Computed values

With r2SCAN+rVV10, we obtain for h-BN-like Al$_{0.75}$Sc$_{0.25}$N with 8.33% B substitution on the cation sublattice, layers constrained to be planar (clamped to the wurtzite phase's (0001) plane at +1% biaxial strain, one quasi-random Al32Sc12B4N48 cell) (remark: not checked against measurements) a cell parameter a of 3.238 Å and a unit-cell edge c of 4.502 Å.
Calculations on Zn+Ta co-substituted rocksalt AlN (cation-site fractions: 25% Zn, 12.5% Ta) (stress-free, one quasi-random Al30Zn12Ta6N48 cell) with DFT (r2SCAN) (remark: not checked against measurements) yield a cell parameter a of 4.183 Å.
Calculations on B19 IrW (axes b < a < c) with DFT (r2SCAN) yield a unit-cell edge length a of 4.457 Å, a lattice parameter b of 2.767 Å and a unit-cell edge length c of 4.827 Å. Experiment gives it a = 4.452, b = 2.76, c = 4.811 Å (on the paper's own axes).
With DFT (PBEsol), we obtain for SrTiO$_{3}$ (perovskite, 4 f.u. cell, 3 Ba in place of Sr) (lowest arrangement found, (001) film at -3% biaxial strain, space group P4mm, pseudocubic axes a ≤ b) (remark: not checked against measurements; for one orientation of the dopants) a lattice parameter along the a axis of 3.847 Å, a lattice parameter b of 3.847 Å, a cell parameter along the c axis of 4.161 Å, a V$_{f}$.u. of 61.57 Å3 and an average cation–anion–cation bond angle between linked octahedra of 171.6 deg.
With DFT (LDA), we obtain for B3-type AlN with B at 16.7% cation-site occupancy (stress-free, one quasi-random Al40B8N48 cell) (remark: not checked against measurements) a cell parameter a of 4.221 Å.
With DFT (PBEsol), we obtain for anatase TiO$_{2}$:Zr (1 Zr_Ti per 8 f.u.) ((001) film at -2% biaxial strain, space group P2, the ideal anatase cell's axes a ≤ b) (remark: not checked against measurements; its symmetry isn't settled) a lattice parameter along the a axis of 3.720 Å, a lattice parameter b of 3.720 Å, a cell parameter along the c axis of 10.031 Å, a V$_{f}$.u. of 34.70 Å3 and a maximum deviation of the cell angles from 90° of 0.1 deg.
With r2SCAN+rVV10, we obtain for zinc blende AlN with Zn on 12.5% of the cation sites and Si on 12.5% of the cation sites (stress-free, one quasi-random Al36Zn6Si6N48 cell) (remark: not checked against measurements) a cell parameter a of 4.362 Å.
With r2SCAN+rVV10, we obtain for polar o-ZrO$_{2}$ with 12.5% of the cations replaced by Te (stress-free, one quasi-random Zr28Te4O64 cell) (remark: not checked against measurements) a cell parameter a of 5.326 Å, a lattice constant b of 5.089 Å and a unit-cell edge c of 5.094 Å.
Calculations on wurtzite AlN with La on 33.3% of the cation sites ((0001) film at -3% biaxial strain, one quasi-random Al32La16N48 cell) with DFT (PBEsol) (remark: not checked against measurements) yield a cell parameter a of 3.275 Å and a unit-cell edge c of 5.532 Å.
Calculations on SrTiO$_{3}$ (perovskite, 8 f.u. cell, 7 Zr in place of Ti) (one quasi-random cell, stress-free, space group P-1, pseudocubic axes a ≤ b ≤ c) with r2SCAN+rVV10 (remark: not checked against measurements) yield a lattice parameter along the a axis of 4.072 Å, a lattice parameter b of 4.076 Å, a cell parameter along the c axis of 4.079 Å, a V$_{f}$.u. of 67.71 Å3, an average cation–anion–cation bond angle between linked octahedra of 157.4 deg and a maximum deviation of the cell angles from 90° of 0.2 deg.
Calculations on Li2Pt (P6/mmm) with DFT (PBEsol) (remark: the lattice has imaginary phonons at 295 K in one or more functionals) yield a unit-cell edge length a of 4.154 Å and a unit-cell edge length c of 2.6433 Å. Experiment gives it a = 4.189, c = 2.663 Å (powder X-ray diffraction).
Calculations on Be-substituted rocksalt MgO (1 Be_Mg per 16-f.u. cell) ((001) film clamped to the lattice of NbN, space group Cm, pseudocubic axes a ≤ b) with r2SCAN+rVV10 (remark: not checked against measurements) yield a lattice parameter along the a axis of 4.405 Å, a lattice parameter b of 4.405 Å, a cell parameter along the c axis of 4.050 Å, a V$_{f}$.u. of 19.65 Å3 and a maximum deviation of the cell angles from 90° of 0.3 deg.
Calculations on rutile TiO$_{2}$ codoped with 1 Ga_Ti and 1 Ta_Ti per 8 f.u. (lowest arrangement found, stress-free, space group Cm, the ideal rutile cell's axes a ≤ b) with DFT (LDA) (remark: not checked against measurements) yield a lattice parameter along the a axis of 4.570 Å, a lattice parameter b of 4.570 Å, a cell parameter along the c axis of 2.941 Å, a V$_{f}$.u. of 30.72 Å3 and a maximum deviation of the cell angles from 90° of 0.2 deg.
Calculations on Y-doped rocksalt GaN with 4.17% of the cation sites substituted (stress-free, one quasi-random Ga46Y2N48 cell) with r2SCAN+rVV10 (remark: not checked against measurements) yield a cell parameter a of 4.246 Å.
With DFT (LDA), we obtain for wurtzite Al0.75Sc0.25N with O on 6.25% of the anion sites and compensating vacancies on 2.08% of the cation sites ((0001) film at -1% biaxial strain, one quasi-random Al35Sc12N45O3 cell) (remark: not checked against measurements) a cell parameter a of 3.171 Å and a unit-cell edge c of 4.998 Å.
Calculations on wurtzite AlN with Mg on 4.17% of the cation sites and Hf on 4.17% of the cation sites (stress-free, one quasi-random Al44Mg2Hf2N48 cell) with DFT (r2SCAN) (remark: not checked against measurements) yield a cell parameter a of 3.139 Å and a unit-cell edge c of 4.998 Å.
Calculations on cubic rocksalt (B1) AlN doped with silicon on 6.25% of the cation sites, charge-balanced by vacancies on 2.08% of the cation sites (stress-free, one quasi-random Al44Si3N48 cell) with DFT (PBEsol) (remark: not checked against measurements) yield a cell parameter a of 4.035 Å.
With DFT (PBEsol), we obtain for h-BN-like Al$_{0.67}$Sc$_{0.33}$N with 8.33% B substitution on the cation sublattice, layers constrained to be planar (clamped to the wurtzite phase's (0001) plane at 0% biaxial strain, one quasi-random Al28Sc16B4N48 cell) (remark: not checked against measurements) a cell parameter a of 3.252 Å and a unit-cell edge c of 4.560 Å.
Calculations on wurtzite GaN with Sc on 41.7% of the cation sites ((0001) film at 0% biaxial strain, one quasi-random Ga28Sc20N48 cell) with DFT (PBEsol) (remark: not checked against measurements) yield a cell parameter a of 3.331 Å and a unit-cell edge c of 5.180 Å.
With DFT (LDA), we obtain for zinc blende GaN with Zn on 25% of the cation sites and Zr on 25% of the cation sites (stress-free, one quasi-random Ga24Zn12Zr12N48 cell) (remark: not checked against measurements) a cell parameter a of 4.590 Å.
Calculations on zinc blende GaN with Si on 18.8% of the cation sites and compensating vacancies on 6.25% of the cation sites (stress-free, one quasi-random Ga36Si9N48 cell) with r2SCAN+rVV10 (remark: not checked against measurements) yield a cell parameter a of 4.419 Å.
With DFT (r2SCAN), we obtain for In-doped rocksalt Ga$_{0.75}$Sc$_{0.25}$N with 16.7% of the cation sites substituted (stress-free, one quasi-random Ga28Sc12In8N48 cell) (remark: not checked against measurements) a cell parameter a of 4.381 Å.
With DFT (LDA), we obtain for rock salt AlN with compensating vacancies on 4.17% of the cation sites and compensating vacancies on 4.17% of the N sites (stress-free, Al46N46 cell) a cell parameter a of 4.023 Å.
Calculations on anatase-phase TiO$_{2}$ in which 2 In and 2 Sb replace Ti atoms in a cell of 8 formula units (lowest arrangement found, stress-free, space group P2221, the ideal anatase cell's axes a ≤ b) with DFT (LDA) (remark: not checked against measurements) yield a lattice parameter along the a axis of 3.839 Å, a lattice parameter b of 3.839 Å, a cell parameter along the c axis of 10.049 Å, a V$_{f}$.u. of 37.02 Å3 and a maximum deviation of the cell angles from 90° of 0.1 deg.